First-principles data

- Nb3Pd (space group Pm-3n, #223): HSE Poisson's ratio (Hill average) 0.317, longitudinal speed of sound in a polycrystal 5.824 km/s, transverse speed of sound in a polycrystal 3.017 km/s, elastic Debye temperature 389.9 K
- W2Al (space group I4/mmm, #139): RPA@r²SCAN energy of formation 0.0 eV/atom
- fergusonite lanthanum orthoniobate (space group C2/c, #15), -1% biaxial strain parallel to (010): PET-OMAD-S (machine-learned potential) volume 14 Å³/atom; vs expt.: unstrained LaNbO4 (C2/c): volume = 13.85 Å³/atom (diffraction)
- SrBa2Zn2Ga2 (space group R-3m): GGA-PBEsol density of states within about 0.2 eV of the Fermi level 0.894 states/eV per atom, shear modulus (Hill average) 9.38 GPa, Young's modulus (Hill average) 23.93 GPa, elastic constant C11 49.17 GPa, elastic constant C12 5.19 GPa, elastic constant C13 12.65 GPa
- B2 NiAl (space group Pm-3m), +2% uniaxial strain along [110]: DFT-LDA volume 12 Å³/atom; vs expt.: unstrained NiAl (Pm-3m): volume = 11.96 Å³/atom (diffraction)
- TiMn2S6 (space group P-3m1, #164): r²SCAN+rVV10 largest spin moment on one atom 3.133 μB
- BeCaSnSiP4 (space group I-4, #82): MGGAC calculated smallest direct gap 1.819 eV
- LiSbTe2 (space group R-3m): HLE17 hole mass (harmonic mean over directions) 0.635 m_e
- Na2BaSrAs2 (space group P-4m2, #115): N12 elastic Debye temperature 195.1 K
- ZnTe (zinc telluride) (space group P4_2/mnm, #136): SOGGA11 mean electronic relative permittivity 6.877, long-wavelength refractive index (mean over directions) 2.622; vs expt.: ZnTe (F-43m): electronic permittivity = 7.28, refractive index = 2.98 (at 632 nm)
- zinc blende gallium monoarsenide, +3.6% uniaxial deformation along [111], cell otherwise fixed: GFN1-xTB (tight binding) lowest optical phonon at the zone centre (negative if imaginary) 188.9 cm⁻¹
- BaMg2Cu2 (space group I4/mmm, #139): r²SCAN volume 24 Å³/atom
- BaSrAg4S4 (space group C2/m, #12): GGA-PBEsol volume 22 Å³/atom
- L10 NiFe (space group P4/mmm, #123), +1.5% uniaxial strain parallel to [100]: EAM (force field) (remark: without LO-TO splitting) top optical phonon 518 cm-1
- cubic titanous fluoride: PBEsol+U density of states within about 0.2 eV of the Fermi level 0.544 states/eV per atom, mean Fermi velocity 2.632 10⁵ m/s, spin polarisation near the Fermi level 99.08 %, largest spin moment on one atom 0.938 μB
- ZrRuIrIn (space group I-4m2, #119): MACE-MPA-0 (machine-learned potential) highest zone-centre vibration of the computed cell 202.9 cm⁻¹
- GaAlN2 (space group R-3m), +0.8% uniaxial strain along [11-20]: r²SCAN (remark: without LO-TO splitting) top optical phonon 712 cm-1
- Mg2AlTaO6 (space group Fm-3m, #225): DFT-LDA (remark: doubtful) hole mass (harmonic mean over directions) 1.395 m_e
- Z-phase TaCrN (space group P4/nmm), +1% biaxial strain in the (100) plane: r²SCAN lowest optical phonon at the zone centre (negative if imaginary) 109.5 cm⁻¹
- fluorite-type PtIn2: WC (remark: doubtful) density of states within about 0.4 eV of the Fermi level 0.357 states/eV per atom
- ZnSiN2 (zinc silicon nitride) (space group R3m, #160): r²SCAN lattice constant a 3.056 Å, lattice constant c 15.56 Å, density 4.811 g/cm³, mean distance to the nearest neighbour 1.775 Å, shortest distance from N to its first shell of neighbours 1.644 Å, longest distance from N to its first shell of neighbours 2.109 Å
- Hf2N2S (space group Immm, #71): GGA-PBEsol longest distance from Hf to its first shell of neighbours 2.129 Å
- GaIn3As2PSb (space group Cm, #8): GGA-PBEsol lowest optical phonon at the zone centre (negative if imaginary) 46.50 cm⁻¹
- CdZn2SSe2 (space group Imm2, #44): PET-OMat-S+D3(BJ) (machine-learned potential) volume 23 Å³/atom